CsCl-type AuY / HSEsol / cell volume per atom: 22.5 Å³ per atom [observed: volume = 22.54 Å³/atom (diffraction)]
BN (F-43m) / r2SCAN+D4 / cell volume per atom: 5.8 Å³ per atom [observed: volume = 5.91 Å³/atom (diffraction)]
SnBa<sub>2</sub>CsS<sub>4</sub>Cl (P2<sub>1</sub>/c) / vdW-DF-cx / cell volume per atom: 30.2 Å³ per atom [observed: volume = 30.44 Å³/atom (153 K, diffraction)]
Sc5Ga3 (P63/mcm) / rVV10 / cell volume per atom: 21.1 Å³ per atom